| Formula | Space group | experiment | Theory | Volume [Å³/atom] |
|---|---|---|---|---|
| Sc₆WO₁₂ | R-3, #148 | volume 11.66 Å³/atom (diffraction) | r2SCAN+rVV10 | 11.2 |
| V₃C₂ | Cmcm, #63 | - | DFT-r2SCAN | 9.7 |